Simulation summary

VMoSe₄ (P6̄m2) by PBEsol+SOC => calculated bandgap 0.0 eV
CaLa2SnO (P4/mmm) by PBEsol => mean atomic volume 24 Å³/atom
ordered PbS₀.₂₅Te₀.₇₅ (C2/m), uniaxial strain ∥ [010]: +1.5%, transverse dimensions constant by GFN1-xTB (tight binding) => energy relative to the unstrained structure 3.261 meV/atom, stress along the uniaxial loading direction (positive for tension) 2.448 GPa
In₂Al₂As₃Sb (Amm2) by r2SCAN0 => calculated bandgap 1.4 eV
BaCa₂F₆ (Immm), lattice fixed to that of BaPb₂F₆ by HSE06+BSE => binding energy E_b of the lowest-energy direct exciton 1.207 eV, energy of the first bright exciton 6.999 eV, BSE refractive index at 589 nm 1.512
La₃Ti₃Al₂C₂ (Fmmm) by PET-MAD-S 1.6 (machine-learned potential) => E_f -0.2 eV/atom
In₃GaPSb₃ (R3m), at 0.5 GPa by PBEsol => mean atomic volume 30 Å³/atom
ordered W₀.₇₅Mo₀.₂₅ (Ama2) by r2SCAN => calculated bandgap 0.0 eV
Lu3Se2SF3 (R32) by PET-MAD-S 1.6+D3(BJ) (machine-learned potential) => mean atomic volume 17 Å³/atom
La₂Si₂O₇ (C2/m) by LDA+U => hole effective mass m_h* harmonically averaged over directions 1.234 m0
Ti₄C₂GeCd (P6̄m2) by r2SCAN => average DOS within approximately ±0.2 eV of the Fermi level 0.392 states/eV per atom
CdHg₂Zn₂Se₅ (I4̄m2) by HSE03 => calculated bandgap 0.8 eV
Na₂HgSe₂ (I4/mmm), +1.6% (001) biaxial strain, out-of-plane dimension fixed by GW (G0W0@r2SCAN) => calculated bandgap 2.8 eV
CsSnFBr₂ (P2₁/m) by PBEsol (remark: doubtful: two programs disagree under PBEsol) => lowest optical phonon frequency at Γ (imaginary shown as negative) 31.86 1/cm
K₃TaO₈ (I4̄2m), lattice fixed to that of Rb₃TaO₈ by WC => calculated bandgap 3.0 eV
SiP (R3̄m) by r2SCAN+D3(BJ) => length of lattice vector a 3.516 angstrom, length of lattice vector c 22.62 angstrom, density 2.430 g cm⁻³, mean nearest-neighbor separation 2.255 angstrom, shortest P–X distance (X in the first shell) 2.255 angstrom, d_max from P to its first coordination shell 2.255 angstrom; vs measured: SiP (Cmc21): density = 2.4 g/cm³ (powder)
ordered Ga₀.₇₅Al₀.₂₅N (P4̄3m), biaxially strained by +0.8% in the (001) plane by r2SCAN (remark: without LO-TO splitting) => highest Γ-point phonon frequency 706 1/cm
NaAgCdGeSe₄ (I4̄) by r2SCAN (remark: without LO-TO splitting) => highest Γ-point phonon frequency 273 1/cm
Y₄Hf₃ZrP₄ (C2/m) by MS-PBEl => average DOS within approximately ±0.4 eV of the Fermi level 0.805 states/eV per atom
ScAl5N6 (P3m1), -3% biaxial strain in the (0001) plane by r2SCAN => perpendicular strain ε_⊥ along the (0001) normal 1.800 %
LuZnSn2 (P4/nmm) by SevenNet-0 (machine-learned potential) (remark: without LO-TO splitting) => highest Γ-point phonon frequency 137 1/cm
WMo₂Se₂Te₄ (P3m1), biaxially strained by -2% in the (0001) plane by LDA => mean atomic volume 22 Å³/atom
ordered InAs₀.₂₅Sb₀.₇₅ (Pmm2) by PBEsol => lowest optical phonon frequency at Γ (imaginary shown as negative) 35.66 1/cm, orientation-averaged phonon thermal conductivity at room temperature 8.713 W/m·K, lattice thermal conductivity (κ_xx + κ_yy + κ_zz)/3 at room temperature with one isotope per element 8.739 W/m·K
Sr₂Ag₂NiO₂Se₂ (I4/mmm) by r2SCAN (remark: doubtful) => Hill-averaged shear modulus G_H 40.55 GPa, VRH Young's modulus 103.0 GPa, second-order elastic constant C11 147.6 GPa, second-order elastic constant C12 65.00 GPa, second-order elastic constant C13 48.17 GPa, second-order elastic constant C33 86.85 GPa
GeSn₄C (Cm), at 4.5 GPa by HSE06 => average DOS within approximately ±0.2 eV of the Fermi level 0.093 states/eV per atom
YRu₂SiP (I4mm) by HSE06 => calculated bandgap 0.0 eV
CaCdZn₂S₄ (Amm2), uniaxial strain ε = +0.75% along [100] by r2SCAN => length of lattice vector a 4.033 angstrom, unit cell dimension b 7.977 angstrom, length of lattice vector c 11.73 angstrom, density 3.621 g cm⁻³, mean nearest-neighbor separation 2.418 angstrom, shortest Zn–X distance (X in the first shell) 2.332 angstrom
purple plague (AuAl₂) (Fm3̄m) by SCAN => average DOS within approximately ±0.2 eV of the Fermi level 0.290 states/eV per atom, Fermi-surface average of v_F 11.40 10⁵ m/s
CsTiO₆Br (P312) by LDA (remark: doubtful: it includes the strain energy of another functional's geometry) => E_f -1.5 eV/atom
SrTiN₂ (R3̄m) by r2SCAN => mean atomic volume 13 Å³/atom
Cr₃Ga (Fm3̄m) by PBEsol => mean atomic volume 12 Å³/atom; vs measured: Cr3Ga (Pm-3n): volume = 12.58 Å³/atom (diffraction)
CaMnCr₄Se₈ (F4̄3m), uniaxial strain ε = +0.5% along [111] by HISS => magnetization M 1.2 μB/atom